| formula | symmetry | system | functional | remark | highest-frequency Γ mode without LO–TO splitting [cm⁻¹] | experiment |
|---|---|---|---|---|---|---|
| HfSeH<sub>2</sub> | Pmn2<sub>1</sub>, orthorhombic | -2% uniaxial strain along [100] | r²SCAN | without LO-TO splitting | 1495 | - |
| MgLaScCd | F-43m, cubic | -1% uniaxial strain along [100] | PBEsol | without LO-TO splitting | 216 | - |
| L12 Pt<sub>3</sub>Sn | Pm-3m, cubic | +0.5% biaxial strain in the (111) plane | vdW-DF-C09 | without LO-TO splitting | 182 | - |
| Li<sub>2</sub>CdSnS<sub>4</sub> | I-42m, tetragonal | - | PBEsol | without LO-TO splitting | 383 | - |
| ScZrRu<sub>2</sub> | P4/mmm, tetragonal | - | MACE-MPA-0 (machine-learned potential) | without LO-TO splitting | 271 | - |
| Na<sub>2</sub>AuF | R-3m, rhombohedral | - | PBEsol | without LO-TO splitting | 285 | - |
| NbAlCo4 | F-43m | - | HSE06 | doubtful; without LO-TO splitting | 381 | - |
| zincblende cadmium(II) sulfide | - | - | PBEsol | without LO-TO splitting | 233 | CdS (F-43m): highest zone-centre phonon 246 cm⁻¹ (film, 4.1 nm, 100 K, in situ resonant Raman) |
| ZnSnSe | P3m1, trigonal | on the lattice of HgSnSe | LDA | without LO-TO splitting | 121 | - |
| ZrInSeS | R3m, rhombohedral | - | r²SCAN | without LO-TO splitting | 309 | - |
| CaPdF<sub>6</sub> | Fm-3m, cubic | +2% biaxial strain in the (111) plane | PBEsol | without LO-TO splitting | 616 | - |
| LiYS2 | I41/amd | +1.6% biaxial strain in the (001) plane, other dimensions held | PBEsol | without LO-TO splitting | 266 | - |
| MgNaAgSnS<sub>4</sub> | I-4, tetragonal | - | r²SCAN | without LO-TO splitting | 349 | - |
| SrIr<sub>2</sub>O<sub>6</sub> | P-31m, trigonal | +1.8% shear strain between [11-20] and [1-100] | PBEsol | without LO-TO splitting | 635 | - |
| CrPd<sub>4</sub> | I4/m, tetragonal | - | PBEsol | not the ground state; without LO-TO splitting | 219 | - |
| Ba3SrTa2O9 | P-3m1 | +1% biaxial strain in the (0001) plane | r²SCAN | without LO-TO splitting | 832 | - |
| HgTe | P42/mnm | - | PET-MAD-S 1.6+D3(BJ) (machine-learned potential) | without LO-TO splitting | 146 | HgTe (zinc blende, F-43m): highest zone-centre phonon 116 cm⁻¹ (film, 1.5 K, resonant Raman scattering) |
| In<sub>4</sub>Al<sub>3</sub>As<sub>2</sub>Sb<sub>5</sub> | R3m, rhombohedral | +3% uniaxial strain along [0001], other dimensions held | r²SCAN | without LO-TO splitting | 333 | - |
| CsRbOsO2F4 | Cm | +3% biaxial strain in the (001) plane, other dimensions held | r²SCAN | without LO-TO splitting | 947 | - |
| CdCuO<sub>2</sub> | I-42d, tetragonal | - | MACE-MPA-0 (machine-learned potential) | without LO-TO splitting | 429 | - |
| H (hydrogen) | P6<sub>3</sub>/mmc, hexagonal | at 2 GPa | r2SCAN+D3(BJ) | without LO-TO splitting | 4464 | - |
| Ba<sub>2</sub>H<sub>3</sub>Br | P-3m1, trigonal | +4.5% shear strain between [11-20] and [1-100] | r²SCAN | without LO-TO splitting | 917 | - |
| Sn<sub>3</sub>SbO<sub>4</sub>F<sub>3</sub> | R3, rhombohedral | - | PBEsol | without LO-TO splitting | 730 | - |
| Al2B3P4As | R3m | - | r²SCAN | without LO-TO splitting | 761 | - |